First-principles data

Q: What does HSE give for CaHgZnSi2 (I-4m2)?
A: The volume is 20.1 Å³ per atom.

Task: estimate the BEEF-vdW result for C₆H₈N₂O₂ (P2₁/c) (at 3 GPa).
Answer: volume 8.2 Å³ per atom
Experiment gives C6H8N2O2 (P21/c) at ambient pressure a volume of 8.64 Å³/atom (173 K, diffraction).

Task: estimate the HSE result for MnBSn (P2₁/m).
Answer: volume 12.8 Å³ per atom

Task: estimate the MACE-MPA-0+D3(BJ) (machine-learned potential) result for Ac₂Y₄O₈IBr (I4/mmm).
Answer: volume 18.7 Å³ per atom

Task: estimate the GGA-PBEsol result for Cs₂KGaF₆ (Fm3̄m).
Answer: volume 18.1 Å³ per atom

Q: What does GFN1-xTB (tight binding) give for 3R-WS₂ (+0.5% uniaxial strain along [1-100]) (remark: doubtful: it relaxed to a cell whose proportions differ from the given one's by over 8%)?
A: The volume is 17.0 Å³ per atom.
Measurements on unstrained WS2 (R3m) find a volume of 17.74 Å³/atom (diffraction).

Q: What does GGA-PBEsol give for Co6HfTaTiSi6 (Fmm2) (at 5 GPa)?
A: The volume is 12.3 Å³ per atom.

Task: estimate the MACE-MPA-0 (machine-learned potential) result for GeSi₁₂C (R3m).
Answer: volume 19.3 Å³ per atom